First-principles data

LaYSc2O6 in P4/mmm, tetragonal | PBE | theoretical band gap: 2.52 eV
Na4H3F in P4/mmm, +1.5% shear strain between [110] and [001] | PBEsol0 | theoretical band gap: 5.68 eV
Zn3SeTe2 in C2221, orthorhombic | PBEsol | theoretical band gap: 1.17 eV
Hg2PCl in P3m1, trigonal, using the Cd2PCl cell parameters | HSE06 | theoretical band gap: 0.00 eV
SrSnHfZrO6 in R3m, -1.5% biaxial strain in the (0001) plane | r2SCAN0 | theoretical band gap: 5.36 eV
ordered Ba0.5Ca0.5HfO3 in I-42m, tetragonal, at p = 4.5 GPa | HSE06@PBE | theoretical band gap: 6.01 eV
GaAl2PAs2 in P3m1, trigonal, uniaxial strain ε = +1.5% along [0001] | PBEsol | theoretical band gap: 1.11 eV
SnSe2 (tin diselenide) in Fd-3m, cubic | PBEsol | theoretical band gap: 0.17 eV [observed: SnSe2 (CdI2 type, P-3m1): band gap = 0.97 eV (single crystal, 300 K, indirect, forbidden transitions, optical absorption edge)]
Zn2GaAl3O8 in Cm, +1.5% biaxial strain in the (001) plane, other dimensions held | PBE | theoretical band gap: 2.00 eV
ScInSe2Te, 2D sheet | MS2 | theoretical band gap: 0.51 eV
AgInCl4 in C2/m, +0.75% biaxial strain in the (100) plane | LDA (VWN) | theoretical band gap: 1.54 eV
tungstenite (tungsten disulfide) in P63/mmc, hexagonal | GW (G₀W₀@PBEsol) | theoretical band gap: 1.44 eV [observed: band gap = 1.3 eV (2H, indirect)]
YNbO4 in I-4m2, +2% uniaxial strain along [110] | HSE06@PBE | theoretical band gap: 3.79 eV [observed: unstrained YNbO4 (monoclinic fergusonite, C2/c): band gap = 4.56 eV (powder, 300 K, diffuse reflectance)]
ordered Zr0.5Ti0.5Se2 in P-4m2, tetragonal | r2SCAN | theoretical band gap: 0.25 eV
matlockite-type BaFCl | GW (G₀W₀@PBE) | theoretical band gap: 8.04 eV
SiO2 (silica) in Pna21, orthorhombic, uniaxial strain ε = +3% along [001] | HSE06@PBE | theoretical band gap: 7.30 eV [observed: unstrained SiO2 (quartz, P3121): band gap = 9.0 eV (approximate)]
ZnSe (zinc selenide), using the ZnS cell parameters | r2SCANh | theoretical band gap: 3.32 eV [observed: unstrained ZnSe (phase not stated): band gap = 2.8 eV (77 K)]
NiAs-type CrSb in P63/mmc, started as P63/mmc | AM05 | theoretical band gap: 0.00 eV [observed: band gap = 0 eV (metallic, no gap)]
KYSn2O6 in I-42m, tetragonal | PBE+U | theoretical band gap: 1.85 eV
rhombohedral bismuth | TPSS | theoretical band gap: 0.00 eV [observed: smallest direct gap = 0.01 eV (0 K, L-point gap of a semimetal, indirect band overlap)]
ordered NaCl0.8Br0.2 in R-3m, rhombohedral, under biaxial strain of -2.4% in the (0001) plane | PBEsol | theoretical band gap: 4.09 eV
Al2Ga3N3Sb2 in R3m, rhombohedral | rev-vdW-DF2 | theoretical band gap: 0.00 eV
Janus PtSSe in P3m1 | HSE06 | theoretical band gap: 0.00 eV
PbS (lead sulfide) in Fm-3m, cubic, using the PbSe cell parameters | vdW-DF-cx | theoretical band gap: 0.73 eV [observed: unstrained PbS (cubic, Fm-3m): band gap = 0.41 eV (298 K)]